r²SCAN+rVV10 gives BaAu2Se2 (C2/m) a formation energy from the elements of -0.9 eV/atom.
GW (G0W0@r²SCAN) gives CsNbCl₆ (F4̄3m, #216) (start: r²SCAN) a calculated band gap E_g of 4.6 eV.
r²SCAN+D4 predicts that AcBr₃ (R3̄, #148) has a mean atomic volume of 43 A^3/atom. As measured, AcBr3 (P63/m) has a volume of 33.06 Å³/atom (diffraction).
DFT-r2SCAN gives AlHTe (R3̄, #148) a calculated band gap E_g of 3.7 eV.
r²SCAN+U gives Cr₂VO₆ (Cm, #8) a formation energy from the elements of -2.2 eV/atom.
DFT-PBE gives LiCaYMg (F4̄3m, #216) a mean atomic volume of 29 A^3/atom.
DFT (LDA) predicts that Rb₂WSe₄ (Pnma, #62) (compare: mixture) has a band gap calculated within the local density approximation of 1.10 eV.
DFT-r2SCAN predicts that BaAl₂O₄ (I4̄, #82) has a formation energy from the elements of -3.3 eV/atom. Experiment gives BaAl2O4 (hexagonal, P63) a formation enthalpy of -2324.2 kJ/mol (298 K).
DFT-r2SCAN predicts that ZnS2O7 (P21/c) has a mean atomic volume of 15 A^3/atom.
r²SCAN+rVV10 gives Ni₂PdO₆ (P3̄1m, #162) a theoretical density of 5.78 g/cm^3 and an energy of cohesion of 4.24 eV/atom.
HSEsol predicts that chalcopyrite LiGaTe₂ has a calculated band gap E_g of 2.5 eV. Measurements on it find a band gap of 2.31 eV (chalcopyrite).
DFT-HSE06 predicts that BOF (P3m1) has a calculated smallest valence-to-conduction band separation at the same k-point of 11.05 eV.
DFT-PBE gives LuMoCS (Pmmn, #59) a shear modulus of 89 GPa and a modulus of elasticity in tension of 222 GPa.
r²SCAN+rVV10 predicts that HgBr2 (P-3m1) has a formation energy from the elements of -0.5 eV/atom. Measurements on HgBr2 (orthorhombic, Cmc21) find a formation enthalpy of -169 kJ/mol.
DFT-PBE gives LiMoF6 (Fm-3m) a calculated band gap E_g of 0.0 eV.
DFT-HSE06 predicts that BiGaO₃ (Cm, #8) has a calculated band gap E_g of 3.2 eV.
DFT-r2SCAN gives RbNaEuNbO5 (P4/nmm) a formation energy from the elements of -2.8 eV/atom.
DFT-r2SCAN predicts that Ba₂La₂Co₄O₁₁ (P4/mmm, #123) (remark: the magnetic order is undecided) has a magnetic moment of 0.2 μB/atom.
DFT-HSE06 predicts that Lu₃O₄I (P4/mmm, #123) has a magnetic moment of 0.0 μB/atom.
DFT-PBE predicts that NiFeN (P4/mmm, #123) has a max. atomic moment of 1.98 μB, a spontaneous magnetization of 0.00 T, a modulus of the electron spin polarization P(E_F) of 0.0 % and an energy of the lowest non-ferromagnetic order relative to the ferromagnetic state of -16 meV per magnetic atom.
DFT-r2SCAN predicts that ScTiRh₂Ge₂ (Pnma, #62) has a magnetic moment of 0.0 μB/atom.
DFT-r2SCAN predicts that Zr4HgF2 (P-3m1) has a calculated band gap E_g of 0.0 eV.
DFT-HSE06 predicts that Ba4CaS5 (R-3m) has a calculated band gap E_g of 3.0 eV.
DFT-r2SCAN gives CrH₂ (Pnnm, #58) a max. atomic moment of 2.28 μB, a spontaneous magnetization of 0.00 T, a modulus of the electron spin polarization P(E_F) of 0.0 % and an energy of the lowest non-ferromagnetic order relative to the ferromagnetic state of -74 meV per magnetic atom.
DFT-r2SCAN predicts that Mn₃RhPt₄ (I4/mmm, #139) has a mean atomic volume of 15 A^3/atom.
DFT-r2SCAN gives CaBeO₂ (P3₁21, #152) a calculated smallest valence-to-conduction band separation at the same k-point of 6.05 eV.
DFT-HSE06 gives Ag₂TeS₃ (P1̄, #2) a calculated smallest valence-to-conduction band separation at the same k-point of 1.74 eV.
DFT-r2SCAN gives MgCuAlH₆ (P4₂nm, #102) a mean atomic volume of 9 A^3/atom.
DD-RSH-CAM with spin-orbit coupling gives Cs₂CuSb (Cmcm, #63) a calculated excess of the smallest direct bandgap over the fundamental bandgap at the DD-RSH-CAM level of 0.04 eV.
DFT-PBE predicts that Sc₃Ti₂Ge₃ (P6₃/mcm, #193) has a mean atomic volume of 18 A^3/atom.
r²SCAN+U predicts that FeB₂O₄ (P1̄, #2) has a mean atomic volume of 8 A^3/atom.
DFT-r2SCAN gives MnCoB (Pmma, #51) a max. atomic moment of 3.37 μB, a spontaneous magnetization of 0.00 T, a modulus of the electron spin polarization P(E_F) of 0.0 % and an energy of the lowest non-ferromagnetic order relative to the ferromagnetic state of -5.5 meV per magnetic atom.